Calculated properties

With r2SCAN meta-GGA, we obtain for Rh$_{5}$Y$_{2}$P$_{2}$ (space group P4/mmm) a reflectance (450 nm) of 55 %, a reflectance (550 nm) of 58 %, a reflectance (633 nm) of 58 % and a reflectance (650 nm) of 58 %. With r2SCAN meta-GGA, we obtain for In$_{6}$CuRh$_{5}$ (space group P2/m) (remark: metallic, and in good metals electrons carry most of the heat) a bulk over shear modulus of 3.07, a longitudinal sound speed of 4.59 km/s, a transverse sound speed of 2.19 km/s, a mean sound speed of 2.46 km/s, a Debye temperature of 288 K and a minimum lattice thermal conductivity of 0.77 W/(m K). Calculations on ZnCuIrBa (space group R3m) with r2SCAN meta-GGA yield a reflectance (450 nm) of 53 %, a reflectance (550 nm) of 54 %, a reflectance (633 nm) of 53 % and a reflectance (650 nm) of 53 %. As measured, ZrSe2 (P-3m1) has a smallest direct gap of 1.61 eV and a band gap of 1.12 eV (single crystal, optical absorption). With HSE06 hybrid DFT, we obtain for ZrSe2 (space group P63mc) a calculated least direct gap of 1.83 eV, a calculated band gap with spin-orbit coupling of 0.92 eV and a calculated least direct gap with spin-orbit coupling of 1.63 eV. Calculations on LaPTe (space group Pnma) with r2SCAN+rVV10 yield a states at the Fermi level per eV per atom of its element (La 5d) of 0.017, a states at the Fermi level per eV per atom of its element (La 4f) of 0.012, a states at the Fermi level per eV per atom of its element (P 3p) of 0.083, a states at the Fermi level per eV per atom of its element (Te 5s) of 0.002 and a states at the Fermi level per eV per atom of its element (Te 5p) of 0.040. With r2SCAN meta-GGA, we obtain for Pa$_{2}$Na$_{2}$O$_{5}$Cl$_{2}$ (space group I4/mmm) a distance to the next valence band of 0.00 eV. With r2SCAN shifted to the HSE06 gap, we obtain for BaCaO6Zr2 (space group #44) an onset of direct absorption at 1 per μm of 5.47 eV, a calculated onset above band gap of 0.22 eV, an onset of direct absorption at 10 per μm of 5.78 eV, a direct absorption at 589 nm of 0.00 per μm and an efficiency of an ideal solar cell 0.5 μm thick by direct absorption of 0.0 %. Calculations on Ni$_{2}$AcLaSb$_{2}$ (space group P$\bar{3}$m1) with r2SCAN meta-GGA yield a reflectance (450 nm) of 34 %, a reflectance (550 nm) of 41 %, a reflectance (633 nm) of 45 % and a reflectance (650 nm) of 46 %. With r2SCAN meta-GGA, we obtain for Ga$_{8}$Pd$_{4}$Sr (space group I4/mmm) a width of hyperbolic range of 0.00 eV and a mean interband ε2 from 800 to 2500 nm of 45. Calculations on Ag$_{2}$Ca$_{6}$N (space group P2$_{1}$/c) with r2SCAN meta-GGA yield an electrons per atom (filled shells, Ag 4d) of 9.9, a band centre from the Fermi level (filled shells, Ag 4d) of -5.07 eV, an electrons per atom (filled shells, N 2p) of 5.0 and a band centre from the Fermi level (filled shells, N 2p) of -2.75 eV. Calculations on BiCsSe$_{2}$ (space group R$\bar{3}$m) with r2SCAN+rVV10 yield a mean Bader charge (Cs) of 0.77 e, a mean Bader charge (Bi) of 1.19 e and a mean Bader charge (Se) of -0.98 e. Calculations on Sc2RhGe2 (space group C2/m) with r2SCAN meta-GGA yield a unscreened plasma energy of free electrons of 2.64 eV, a least unscreened plasma energy over polarisations of 2.09 eV, a lowest plasmon of 16.87 eV, a sunlight absorbed by an opaque piece of 49 %, a daylight through a 10 nm film of 27 % and a width of hyperbolic range of 0.00 eV.